Computed values

YAM (YAM) | r²SCAN+U ΔSCF, scaled to measurement | estimated energy of Ce³⁺'s lowest 4f-5d absorption 3.15 eV
Rb₂NaYH₆ (Fm3̄m, No. 225) | r²SCAN+U ΔSCF, scaled to measurement | estimated energy of Ce³⁺'s lowest 4f-5d absorption 2.12 eV
SrCaSiO4 (P21/c) | r²SCAN+U ΔSCF, scaled to measurement | estimated energy of Ce³⁺'s lowest 4f-5d absorption 3.91 eV
Sr₂Si₅N₈ (Cc, No. 9) | PBEsol ΔSCF, scaled to measurement | estimated energy of Ce³⁺'s lowest 4f-5d absorption 3.07 eV
SrCaBN₂Cl (Pnma, No. 62) | r²SCAN+U ΔSCF, scaled to measurement | estimated energy of Ce³⁺'s lowest 4f-5d absorption 2.77 eV
LiBaAl₃N₄ (P4₂/m, No. 84) | r²SCAN+U ΔSCF, scaled to measurement | estimated energy of Ce³⁺'s lowest 4f-5d absorption 2.16 eV
Sr3Al2N4 (Pnna) | PBEsol ΔSCF, scaled to measurement | estimated energy of Ce³⁺'s lowest 4f-5d absorption 2.46 eV
Li₈Sr₃Ca₃CuP₃N₁₂ (P2₁, No. 4) | r²SCAN+U ΔSCF, scaled to measurement | estimated energy of Ce³⁺'s lowest 4f-5d absorption 1.65 eV
Sr2LaAlO5 (Ima2) | PBEsol ΔSCF, scaled to measurement | estimated energy of Ce³⁺'s lowest 4f-5d absorption 2.79 eV
La₅LuSi₁₂N₂₂ (P4nc, No. 104) | r²SCAN+U ΔSCF, scaled to measurement | estimated energy of Ce³⁺'s lowest 4f-5d absorption 2.77 eV
Sr₂CaAlO₄F (P4/mbm, No. 127) | PBEsol ΔSCF, scaled to measurement | estimated energy of Ce³⁺'s lowest 4f-5d absorption 3.15 eV
LaOBr (P4/nmm) | r²SCAN+U ΔSCF, scaled to measurement | estimated energy of Ce³⁺'s lowest 4f-5d absorption 3.52 eV